Q: What does HSE06 give for the Nb-W-Co compound Nb$_5$WCo$_4$ (P4/mmm, tetragonal)?
A: The volume is 14.4 Å³/atom.

Q: What does r2SCAN+rVV10 give for C$_{24}$H$_{15}$F$_6$O$_8$BiS$_8$ (P$\bar{1}$, triclinic)?
A: The formation energy is -0.46 eV/atom.

Task: estimate the PBEsol result for MgAl$_2$O$_4$ spinel (Fd$\bar{3}$m, cubic) (-1.5% biaxial strain in the (110) plane, other dimensions held).
Answer: electron effective mass 0.38 m_e

Task: estimate the PBEsol result for Fe2Pt3Ni2 (Cm) (-3% biaxial strain in the (010) plane).
Answer: magnetic moment 1.12 μB/atom

Q: What does HSE06 give for VIn$_3$O$_6$ (vanadium indium oxide) (R3, rhombohedral) (no spin)?
A: The calculated band gap is 0.00 eV.

Q: What does PBEsol+DMFT give for NiRuF$_6$ (nickel ruthenium fluoride) (P312, trigonal)?
A: The largest lasting moment of a d shell in the paramagnet is 1.910 μB and the largest instantaneous moment of a d shell is 2.091 μB.

Task: estimate the r2SCAN result for Cd5Mg2Te7 (R3m) (-1.6% uniaxial strain along [0001]).
Answer: mean transverse strain 0.457 %

Q: What does PBEsol give for Co4N (Pm-3m)?
A: The density of states within about 0.2 eV of the Fermi level is 1.348 states/eV per atom, the spin polarisation near the Fermi level is -78.79 %, the shear modulus (Hill average) is 111.5 GPa, the Young's modulus (Hill average) is 291.6 GPa, the elastic constant C11 is 462.0 GPa and the elastic constant C12 is 148.4 GPa.

Task: estimate the r2SCAN result for Pd3Cu3Au2 (Cmmm).
Answer: longest distance from Cu to its first shell of neighbours 2.833 Å

Task: estimate the PBEsol result for VMoSiGe$_3$ (Cm, monoclinic).
Answer: volume 14.2 Å³/atom

Q: What does MACE-MPA-0 (machine-learned potential) give for ordered Hf$_{0.5}$Zr$_{0.5}$Ag$_2$ (Immm, orthorhombic)?
A: The lowest optical phonon at the zone centre (negative if imaginary) is 29.96 cm⁻¹.

Q: What does PET-OMAD-S (machine-learned potential) give for ZrTi$_2$N$_3$ (zirconium titanium nitride) (I4/mmm, tetragonal) (-1.5% uniaxial strain along [110])?
A: The energy relative to the unstrained cell is 3.910 meV/atom and the uniaxial stress, positive in tension is -8.426 GPa.

Q: What does MACE-MPA-0 (machine-learned potential) give for In$_5$AlSb$_3$As$_3$ (P3m1, trigonal)?
A: The volume is 31.8 Å³/atom.

Task: estimate the rMS-RPBEl result for AgInS$_2$ (silver indium sulfide) (R$\bar{3}$m, rhombohedral).
Answer: calculated smallest direct gap 0.348 eV
Experiment gives AgInS2 (chalcopyrite, I-42d) a band gap of 1.87 eV (direct).

Task: estimate the PBEsol+DMFT result for MnGeCl$_4$ (C2/m, monoclinic).
Answer: largest lasting moment of a d shell in the paramagnet 4.870 μB and largest instantaneous moment of a d shell 4.883 μB

Task: estimate the HSE06 result for ScAgS2 (P3m1).
Answer: elastic constant C33 120.0 GPa, elastic constant C44 13.92 GPa, Poisson's ratio (Hill average) 0.351, longitudinal speed of sound in a polycrystal 4.883 km/s, transverse speed of sound in a polycrystal 2.339 km/s and elastic Debye temperature 283.8 K

Task: estimate the r2SCAN result for AlNbO$_4$ (aluminum niobium oxide) (P2/c, monoclinic).
Answer: density 5.078 g/cm³, mean distance to the nearest neighbour 1.890 Å, lattice constant a 4.540 Å, lattice constant b 5.447 Å, lattice constant c 4.866 Å and β of the conventional cell 91.90 °

Q: What does HSE06+D3 give for Ga4Se3S (P63mc) (at 1.5 GPa)?
A: The lattice constant a is 3.686 Å, the lattice constant c is 31.26 Å, the density is 4.947 g/cm³, the mean distance to the nearest neighbour is 2.412 Å, the shortest distance from Ga to its first shell of neighbours is 2.354 Å and the longest distance from Ga to its first shell of neighbours is 2.437 Å.

Task: estimate the LDA result for SnClF$_3$ (Cmcm, orthorhombic) (at 3 GPa).
Answer: hole mass (harmonic mean over directions) 2.704 m_e

Q: What does PBEsol give for KCdFBrCl (Pm) (Pm order with 43% unlike pairs)?
A: The volume is 26.7 Å³/atom.

Task: estimate the MS-PBEl result for H-phase Ti$_2$AlC (-1% uniaxial strain along [1-100]).
Answer: volume 13.9 Å³/atom

Task: estimate the PBEsol result for 9R-ZnS (R3m, rhombohedral).
Answer: volume 19.2 Å³/atom
When ZnS (4-layer polytype, P63mc) is measured, the volume is 19.81 Å³/atom (diffraction).

Task: estimate the r2SCAN result for rhombohedral USrO$_4$.
Answer: hole mass (harmonic mean over directions) 1.496 m_e

Task: estimate the PET-OMAD-S (machine-learned potential) result for Al$_6$P$_4$SbAs (C222, orthorhombic).
Answer: formation energy -0.44 eV/atom

Task: estimate the PBEsol result for the Fe-Co-Rh compound Fe$_5$CoRh$_2$ (I4/mmm, tetragonal).
Answer: volume 12.1 Å³/atom

Q: What does r2SCAN give for MgNa2SnS4 (I-4) (on the lattice of MgNa2SnSe4)?
A: The hole mass (harmonic mean over directions) is 0.912 m_e, the shear modulus (Hill average) is 11.24 GPa, the Young's modulus (Hill average) is 27.34 GPa, the elastic constant C11 is 38.04 GPa and the elastic constant C12 is 3.65 GPa.

Q: What does PBEsol give for Nb$_2$MoO$_8$ (niobium molybdenum oxide) (Cmm2, orthorhombic)?
A: The volume is 13.9 Å³/atom.

Q: What does r2SCAN give for Sb$_3$Se$_2$S$_2$ (C2/m, monoclinic)?
A: The calculated band gap is 0.00 eV.

Q: What does SCAN0 give for AgCuMgSiSe$_4$ (I$\bar{4}$, tetragonal)?
A: The calculated band gap is 2.71 eV.

Q: What does r2SCAN give for ordered In$_{0.75}$Ga$_{0.25}$P (Amm2, orthorhombic) (remark: without LO-TO splitting)?
A: The highest zone-center phonon is 345 cm-1.

Task: estimate the OFR2 result for the Nb-Ni-Al compound NbNi$_2$Al (P4/mmm, tetragonal).
Answer: density of states within about 0.2 eV of the Fermi level 0.681 states/eV per atom

Task: estimate the r2SCAN result for Ni$_5$PbSi (nickel lead silicide) (P4/mmm, tetragonal).
Answer: volume 12.8 Å³/atom